First-principles data

Q: What does r2SCAN+rVV10 give for ZnGa3Ge2Te2 (space group #5)?
A: The calculated energy band gap is 0.00 eV.

Q: What does r2SCAN give for Gd2O3 (space group #167)?
A: The volume is 15.3 Å^3/atom.
When Gd2O3 (Ia-3) is measured, the volume is 15.70 Å³/atom (diffraction).

Task: estimate the HSE06 result for chalcopyrite CdSnAs2.
Answer: calculated direct band gap 0.22 eV, density 5.57 g cm⁻³ and energy relative to competing phases -63 meV per atom
In the lab, it shows a band gap of 0.26 eV (chalcopyrite, 298 K) and a density of 5.72 g/cm³ (chalcopyrite).

Task: estimate the HSE06 result for MgZnTe2 (space group #122).
Answer: calculated direct band gap 2.79 eV

Q: What does HSE06 give for Li2SiS3 (space group Imm2)?
A: The formation enthalpy is -1.14 eV atom⁻¹.

Task: estimate the r2SCAN+rVV10 result for NaZn2Cr2O10H3 (space group C2/m).
Answer: bulk elastic modulus 73 GPa

Q: What does r2SCAN give for rhombohedral NiF3 (space group #167)?
A: The calculated energy band gap is 0.00 eV.

Task: estimate the r2SCAN result for Y8CP6 (space group #225).
Answer: formation enthalpy -1.56 eV atom⁻¹

Task: estimate the HSE06 result for RbNb3O8 (space group P21/m).
Answer: net magnetic moment μ 0.00 Bohr magnetons per atom

Q: What does r2SCAN+rVV10 give for K5(O2)Br3 (space group #123)?
A: The bulk elastic modulus is 20 GPa.

Q: What does Meep, on r2SCAN+rVV10 with the gap of HSE06 give for Li3Pb2Lu3Te8 (space group #166)?
A: The wire-grid polarizer extinction ratio at 248 nm is 38.0 dB and the wire-grid transmission for the passed polarisation at 248 nm is 43 %.

Q: What does HSE06 give for ReAlGe (space group I4mm)?
A: The calculated direct band gap is 1.12 eV.

Q: What does r2SCAN+rVV10 give for Cs3Rb6Tl3Re12Te29Se (space group #146)?
A: The shear modulus is 10 GPa and the E is 25 GPa.

Q: What does Boltzmann equation in PET-MAD, on a structure that the potential relaxed and DFT didn't give for Au4Ga3IrO8 (space group #194) (temperature: 300, grain: 50)?
A: The four-phonon scattering rate normalized to the total rate for heat-carrying phonons at 300 K (BTE with MLP force constants) is 10.6 %, the phonon MFP at 50% of cumulative κL at 300 K from the Boltzmann transport equation with an MLIP is 78.2 nm, the lattice thermal conductivity along the a axis at 300 K from the Boltzmann transport equation with a machine learning interatomic potential is 13.07 W/(m K), the lattice thermal conductivity along the b axis at 300 K from the Boltzmann transport equation with a machine-learning potential is 13.07 W/(m K), the c-axis lattice thermal conductivity at 300 K from the Boltzmann transport equation with a machine-learned potential is 18.57 W/(m K) and the mean phonon thermal conductivity κph at 300 K and 50 nm grain size from the Boltzmann transport equation with a machine-learned interatomic potential is 5.56 W/(m K).

Task: estimate the rev-vdW-DF2 result for AgTe5 (space group Cmcm).
Answer: density 6.95 g cm⁻³, energy relative to competing phases 6 meV per atom and D(EF) 0.58 per eV per atom

Q: What does r2SCAN give for Hf6NbN7 (space group #160)?
A: The volume is 11.5 Å^3/atom.

Task: estimate the r2SCAN+rVV10 result for InSb2 (space group #123).
Answer: formation enthalpy 0.05 eV atom⁻¹

Q: What does r2SCAN+rVV10 give for Li2MgSi4Se2S2 (space group #164)?
A: The formation enthalpy is -0.82 eV atom⁻¹.

Task: estimate the r2SCAN result for Zr2CN (space group #166).
Answer: rms group velocity of electrons at the Fermi energy 8.97 10⁵ m/s, plasma frequency along the a axis 6.52 eV, b-axis plasma frequency 6.52 eV and plasma frequency ωp along c 6.36 eV

Q: What does r2SCAN give for the (211) surface of Pb2GeTa4O13 (space group #4)?
A: The surface formation energy is 1.02 J/m^2.

Task: estimate the r2SCAN result for SrCa3O4 (space group #221).
Answer: volume 14.7 Å^3/atom

Task: estimate the r2SCAN result for the (10-14) surface of CaGa2N2 (space group R-3m).
Answer: ionization potential (IP) 3.29 eV

Q: What does r2SCAN give for rutile ZnF2 (space group #136)?
A: The volume is 11.5 Å^3/atom.
Experimentally, ZnF2 (P42/mnm) has a volume of 11.55 Å³/atom (diffraction).

Task: estimate the r2SCAN result for ZnHf2S4 (space group P-4m2).
Answer: volume 20.1 Å^3/atom

Q: What does r2SCAN give for CaThSe2 (space group #166)?
A: The bulk elastic modulus is 74 GPa.

Task: estimate the r2SCAN+U result for the (001) surface of Zn2NiO4 (space group #91) (without spin polarization).
Answer: surface formation energy 1.34 J/m^2

Task: estimate the r2SCAN+rVV10 result for K2Pr3CuIn2SeS6 (space group P3m1) (remark: 4f moments left out).
Answer: net magnetic moment μ 0.00 Bohr magnetons per atom

Task: estimate the rev-vdW-DF2 result for HfMoS2 (space group #160).
Answer: formation enthalpy -0.77 eV atom⁻¹

Q: What does derived from AMSET without the carriers' screening of phonons (r2SCAN's bands fitted to HSE06's, with spin-orbit coupling), and from the phonons' Boltzmann equation (r2SCAN+rVV10) give for AcCoC2 (space group P41) (temperature: 300)?
A: The figure of merit zT at 600 K and optimal electron doping, with κl scaled from its 300 K value is 0.29.

Task: estimate the r2SCAN+rVV10 result for Li2ThAs2 (space group #164).
Answer: formation enthalpy -1.19 eV atom⁻¹

Q: What does r2SCAN+U give for FeF4 (space group #15) (temperature: 300) (remark: without scattering by spins)?
A: The maximum directional κL at 300 K from the r2SCAN+U phonon Boltzmann transport equation is 1.97 W/(m K), the average lattice thermal conductivity of the isotopically pure crystal at 300 K (BTE, r2SCAN+U) is 1.47 W/(m K), the lattice thermal conductivity along the a axis at 300 K from the Boltzmann transport equation with r2SCAN+U is 1.88 W/(m K), the lattice contribution to the thermal conductivity along b at 300 K (Peierls–Boltzmann equation, r2SCAN with a Hubbard U correction) is 0.65 W/(m K) and the lattice thermal conductivity along the c axis at 300 K (BTE, r2SCAN+U) is 1.89 W/(m K).

Q: What does r2SCAN+rVV10 give for ScThS3 (space group #63)?
A: The formation enthalpy is -2.27 eV atom⁻¹.